Computed values

wurtzite CdS
functional: DFT-PBE
calculated smallest direct gap: 1.221 eV
expt.: band gap = 2.4 eV (bulk)

cubic C in Fd-3m, +2% biaxial strain parallel to (001)
functional: GW (G0W0@PBE)
calculated band gap: 4.71 eV
expt.: unstrained C (diamond, Fd-3m): band gap = 5.5 eV (298 K)

hexagonal close-packed Mg, at 2 GPa
functional: DFT-PBEsol
density of states within about 0.2 eV of the Fermi level: 0.396 states/eV per atom
mean Fermi velocity: 9.830 10⁵ m/s
Drude plasma energy (mean over directions): 7.686 eV
Drude plasma energy (in the basal plane): 7.554 eV
Drude plasma energy (along c): 7.944 eV
resistivity times mean free path, ρλ (mean over directions): 9.530 10⁻¹⁶ Ω m²

hexagonal LiO in P6₃/mmc, +3% biaxial strain parallel to (11-20)
functional: GW (G0W0@PBE)
calculated smallest direct gap: 5.121 eV
expt.: unstrained LiO (P63/mmc): optical gap = 3.0 eV (powder, 295 K, UV/Vis diffuse reflectance)

trigonal ScInYN₃ in P3m1
functional: DFT-PBEsol
volume: 12.6 Å³ per atom

WNi in Pm-3m, on the lattice of WMo
functional: optB88-vdW
density of states within about 0.2 eV of the Fermi level: 1.633 states/eV per atom
mean Fermi velocity: 2.757 10⁵ m/s
largest spin moment on one atom: 0.000 μB
Drude plasma energy (mean over directions): 5.232 eV
resistivity times mean free path, ρλ (mean over directions): 6.918 10⁻¹⁶ Ω m²

B3 BeSe, under uniaxial strain of +1.5% in the [111] direction, other dimensions fixed
functional: HSE06@PBE
calculated band gap: 3.43 eV
expt.: unstrained BeSe (F-43m): band gap = 4.0 eV

rhombohedral Ba₂N in R-3m
functional: revPBE
density of states within about 0.2 eV of the Fermi level: 0.592 states/eV per atom
mean Fermi velocity: 2.858 10⁵ m/s

tetragonal AlB₂N₂P in I-4m2, -1.2% [100] uniaxial strain
functional: DFT-PBEsol
lowest optical phonon at the zone centre (negative if imaginary): 276.9 cm⁻¹
mean lattice thermal conductivity at 300 K: 78.73 W/(m K)
lattice thermal conductivity across the c axis at 300 K: 88.26 W/(m K)
mean lattice thermal conductivity at 300 K with a single isotope of each element: 81.28 W/(m K)

rhombohedral LiHF₂ in R-3m
functional: DFT-PBEsol
elastic constant C33: 212.1 GPa
elastic constant C44: 6.90 GPa
Poisson's ratio (Hill average): 0.335

cubic CdAgSb in F-43m, constrained to the MgAgSb lattice
functional: DFT-PBEsol
density of states within about 0.2 eV of the Fermi level: 0.298 states/eV per atom
mean Fermi velocity: 9.385 10⁵ m/s

Ga4AsP3 in P-43m
functional: DFT-PBEsol
shear modulus (Hill average): 50.56 GPa
Young's modulus (Hill average): 125.5 GPa
highest zone-centre vibration of the computed cell: 350.3 cm⁻¹
energy of mixing from GaAs and GaP in the F-43m structure: 6.413 meV/atom
Poisson's ratio (Hill average): 0.241
Vickers hardness (empirical estimate): 7.635 GPa

delafossite CuScO₂ in R-3m
functional: DFT-PBEsol
volume: 12.6 Å³ per atom
expt.: volume = 12.75 Å³/atom (diffraction)

cubic Zr₃Sc in Pm-3m
functional: DFT-PBE
calculated band gap: 0.00 eV

TiNi2Sn in Fm-3m, at 4 GPa
functional: DFT-PBEsol
remark: without LO-TO splitting
top optical phonon: 227 cm⁻¹

tetragonal HfTiC₂ in P4/mmm
functional: DFT-PBEsol
density: 9.315 g/cm³
mean distance to the nearest neighbour: 2.230 Å
mean distance from Ti to its 6 nearest neighbours: 2.235 Å
mean distance from Hf to its 6 nearest neighbours: 2.235 Å

monoclinic Mg₃SbAs in C2/m
functional: PET-OMAD-S (machine-learned potential)
shear modulus (Hill average): 20.42 GPa
Young's modulus (Hill average): 53.59 GPa
highest zone-centre vibration of the computed cell: 312.0 cm⁻¹
Poisson's ratio (Hill average): 0.312
longitudinal speed of sound in a polycrystal: 4.423 km/s
transverse speed of sound in a polycrystal: 2.312 km/s

zinc-blende GaP
functional: rSCAN
hole mass (harmonic mean over directions): 0.223 m_e
expt.: hole mass = 0.6 m_e (cubic)

B2 PdCu in Pm-3m
functional: DFT-r2SCAN
electron-phonon coupling constant λ: 0.096
electrons' mean free path at 300 K: 34.94 nm

trigonal InAuPdSn in P3m1
functional: SevenNet-l3i5 (machine-learned potential)
elastic constant C44: 21.14 GPa
Poisson's ratio (Hill average): 0.410

wurtzite CdSe in P63mc
functional: DFT-PBE
calculated band gap: 0.52 eV
expt.: band gap = 1.8 eV (0 K)

cubic Sr₃PbF₈ in Pm-3m
functional: DFT-PBEsol
calculated band gap: 5.14 eV

cubic K₄Br₃Cl in Pm-3m
functional: DFT-PBEsol
density: 2.623 g/cm³
mean distance to the nearest neighbour: 3.244 Å
lattice constant a: 6.488 Å
mean distance from Cl to its 6 nearest neighbours: 3.244 Å
mean distance from Br to its 6 nearest neighbours: 3.244 Å

rutile MgF2 in P42/mnm
functional: DFT-PBEsol
lattice constant a: 4.625 Å
lattice constant c: 3.055 Å
density: 3.166 g/cm³
mean distance to the nearest neighbour: 1.984 Å
shortest distance from Mg to its first shell of neighbours: 1.984 Å
longest distance from Mg to its first shell of neighbours: 1.997 Å
expt.: a = 4.621, c = 3.053 Å, density = 3.1 g/cm³ (sellaite)